Calculated properties

When Mg10Si3O14(OH)4 (superhydrous B, Pnnm) is measured, the formation enthalpy is -9328 kJ/mol (298 K, drop-solution calorimetry). We ran HSE06 on Mg10Si3O14(OH)4 (space group Pnn2) and found that its energy of formation is -2.57 eV per atom.
As measured, Ag5SbS4 (Cmc21) has a band gap of 1.62 eV (stephanite, powder, diffuse reflectance spectroscopy). We ran B3LYP on Ag5SbS4 (space group Cmc21) (on the r2SCAN structure) (remark: it relaxed far from the starting structure) and found that its calculated band gap is 1.92 eV.
We ran B3LYP on K2AgVS4 (space group No. 70) and found that its calculated band gap is 2.73 eV.
When zircon-type NdVO4 is calculated with PBE+D3 (remark: the highest polar mode's), the TO phonon at Γ is 794 cm⁻¹.